Simulation summary

Crystal  Symmetry  Theory  Result  expt.
cesium chromium hydride (CsCr3H10)  C2/m, #12  r2SCAN  theoretical least direct gap 1.35 eV  -
YAgO2  P63/mmc  HSE06  theoretical least direct gap 4.35 eV  -
Fr2ScInCl6  Fm-3m  HSEsol  theoretical least direct gap 3.63 eV; density 4.15 g/cm³; energy above competing phases 28 meV/atom  -
CuBS2  P63/m  HSE06  theoretical least direct gap 3.04 eV  CuBS2 (I-42d): optical gap 3.61 eV (at an unstated temperature, by diffuse reflectance, on a powder)